We ran MS0 on monoclinic LaY$_{3}$Si$_{4}$ in Cm (Cm site ordering, fraction of unlike pairs = 44%) (remark: doubtful: it includes the strain energy of another functional's geometry) and found that its E$_{form}$ is -0.7 eV atom⁻¹.
We ran MACE-MPA-0 (machine-learned potential) on orthorhombic AgAu$_{2}$Pb in Cmc2$_{1}$ ((100) in-plane biaxial strain of -2.25%) and found that its volume is 22 A^3/atom.
We ran LDA on rhombohedral Ba$_{2}$LaSbO$_{6}$ in R$\bar{3}$ (-1.5% equibiaxial strain in (0001), other strain components zero) and found that its calculated band gap E$_{g}$ is 4.3 eV.
We ran r²SCAN on monoclinic CsBe$_{2}$I$_{5}$ in C2 (remark: doubtful) and found that its harmonic average of the effective mass of holes over crystal directions is 0.956 m_e.
We ran r²SCAN on trigonal FePtF$_{6}$ in P$\bar{3}$1c and found that its total magnetic moment per atom is 0.5 μ_B/atom.
We ran rVV10 on orthorhombic AgCuAuSn in Pmmm and found that its volume is 18 A^3/atom.
When hexagonal Ta$_{6}$GaAl in P$\bar{6}$m2 is calculated with MACE-MPA-0 (machine-learned potential) (remark: without LO-TO splitting), the highest optical phonon frequency at Γ is 235 cm^-1.
When monoclinic La$_{3}$YSc$_{2}$O$_{6}$ in C2/m (uniaxial [001] strain of +0.5%) is calculated with optPBE-vdW, the mean density of states in a window of roughly ±0.4 eV centred on E$_{F}$ is 0.359 states/eV per atom.
We ran PBEsol on tetragonal Hf$_{3}$Mn$_{2}$Ag in P4/mmm (under an applied pressure of 10 GPa) and found that its mean density of states in a window of roughly ±0.2 eV centred on E$_{F}$ is 0.763 states/eV per atom.
We ran r²SCAN on orthorhombic CoPd$_{2}$ in Cmcm and found that its lowest zone-center optical phonon frequency (negative if imaginary) is 116.8 cm^-1.
We ran LAK on rhombohedral W$_{2}$Co$_{3}$Cu in R$\bar{3}$m (remark: doubtful: it includes the strain energy of another functional's geometry) and found that its E$_{form}$ is 0.2 eV atom⁻¹.
When orthorhombic Na$_{2}$HfF$_{6}$ in Immm is calculated with r2SCAN+SOC (remark: doubtful), the harmonic average of the effective mass of holes over crystal directions is 4.033 m_e.
We ran HSE06 on Heusler NbCo$_{2}$Al in Fm$\bar{3}$m (under an applied pressure of 4 GPa) and found that its total magnetic moment per atom is 0.5 μ_B/atom. Experimentally, NbCo2Al (L2_1, Fm-3m) at ambient pressure has a saturation moment per atom of 0.338 μB.
When trigonal BaYCu$_{2}$Si$_{2}$ in P$\bar{3}$m1 (constrained to the BaYCu$_{2}$Ge$_{2}$ lattice) is calculated with HSE03, the mean density of states in a window of roughly ±0.2 eV centred on E$_{F}$ is 0.385 states/eV per atom.
When Na3CrO8 in I-42m is calculated with SevenNet-0+D3(BJ) (machine-learned potential), the volume is 12 A^3/atom.
We ran PBEsol on orthorhombic MgZn$_{2}$HgSe$_{4}$ in Aem2 and found that its E$_{form}$ is -0.7 eV atom⁻¹.
When cubic Fr$_{2}$NiF$_{6}$ in Fm$\bar{3}$m ((001) in-plane biaxial strain of +0.75%) is calculated with DSH, the calculated band gap E$_{g}$ is 8.1 eV.
When hexagonal MgAuB$_{4}$ in P6/mmm is calculated with HSE06, the mean density of states in a window of roughly ±0.2 eV centred on E$_{F}$ is 0.195 states/eV per atom.
When monoclinic Ca$_{2}$V$_{2}$N$_{3}$ in C2/m is calculated with PBEsol, the volume is 13 A^3/atom.
We ran r²SCAN on osbornite (TiN) and found that its volume is 10 A^3/atom. Experimentally, it has a volume of 9.49 Å³/atom (diffraction).
When monoclinic C$_{6}$Cl$_{2}$N$_{2}$S$_{4}$ in P2$_{1}$/c is calculated with r2SCAN+D4, the calculated band gap E$_{g}$ is 0.9 eV.
We ran PBEsol on orthorhombic Cu$_{2}$AuSn in Cmmm (constrained to the Cu$_{2}$InSn lattice) (remark: doubtful) and found that its average electron speed at the Fermi level is 8.855 10⁵ m/s.
When tetragonal Pt$_{2}$RhCo$_{4}$Ni in P4/mmm is calculated with r²SCAN, the total magnetic moment per atom is 1.3 μ_B/atom.
When monoclinic Ag$_{2}$Cu$_{3}$Al$_{5}$ in Cm ((100) in-plane biaxial strain of -1.6%) is calculated with PBEsol, the volume is 15 A^3/atom.